Computed values

compound & symmetry & case & functional & mean atomic volume [A^3/atom] & observed \\
\hline
SrAu5Zn & I-4m2 & - & PBEsol & 19.1 & - \\
CuPt-ordered InGaP₂ & R3m & R3m-type order, 50% pairs of dissimilar atoms & PET-MAD-S 1.6+D3(BJ) (machine-learned potential) & 22.6 & - \\
Mg3Zn4Si2 & P-62m & - & PET-OMAD-S (machine-learned potential) & 16.5 & - \\
Ru5 W2 & R3̄m & +1.2% (0001) biaxial strain & PET-OMat-S (machine-learned potential) & 14.8 & - \\
Nb5 Se4 & I4/m & - & r2SCAN & 18.9 & - \\
As2 In5 Sb3 & C2 & - & PET-OMat-S (machine-learned potential) & 33.6 & - \\
ScPt6Ga & P4/mmm & - & SevenNet-l3i5 (machine-learned potential) & 15.7 & - \\
Hf3Si2 & P4/mbm & - & PET-OMat-S (machine-learned potential) & 18.1 & - \\
Ni1 O3 Ti1 & R3 & - & r2SCAN & 10.1 & Ni1 O3 Ti1 (R-3): volume 10.11 Å³/atom (diffraction) \\
Hf4 In5 Zn1 & P4/mmm & - & vdW-DF3-opt2 & 20.9 & - \\
Al6 Cu1 Ni2 Pt3 & Cmmm & -0.75% (001) biaxial strain & PBEsol & 13.3 & - \\
Ag2 Ge1 Hg1 Se4 & Pmn2₁ & -1% (001) biaxial strain & PET-OMat-S (machine-learned potential) & 27.2 & - \\
Li9 N1 Te3 & Pm3̄m & - & HSE06 & 17.0 & - \\
Cd1 Se2 Zn1 & Amm2 & - & AM05 & 22.3 & - \\
Sn3P4 & P-43m & -0.8% biaxial strain in the (111) plane & HSE06 & 24.7 & - \\
perovskite LaLuO₃ & - & - & PBEsol & 14.4 & - \\
Ag5 Sn2 & P1̄ & -1.6% (010) biaxial strain & r2SCAN & 19.3 & - \\
Pt2 S6 Se1 Te1 V2 & P1 & magnetic ordering: ferromagnetic & HSE06+D3(BJ) & 18.3 & - \\
Ag3 Al2 Co2 & C2/m & -1.6% (001) biaxial strain & PBEsol & 13.9 & - \\
Al1 Cl6 In1 & C2 & - & PET-OMat-S+D3(BJ) (machine-learned potential) & 24.6 & - \\
Cr1 Li2 Na1 O4 & I4̄2m & P = 5 GPa & PBEsol & 10.2 & - \\
Ga4 Rh2 Zr3 & P6̄ & P = 16 GPa & vdW-DF3-opt1 & 15.5 & - \\
C2H6O6 & P21/c & at 3 GPa & HSE06+D3 & 7.4 & C2H6O6 (P21/c) at ambient pressure: volume 8.74 Å³/atom (100 K, diffraction) \\
Cd5ZnS2Te4 & Cm & -1.5% biaxial strain in the (001) plane & r2SCAN & 30.0 & - \\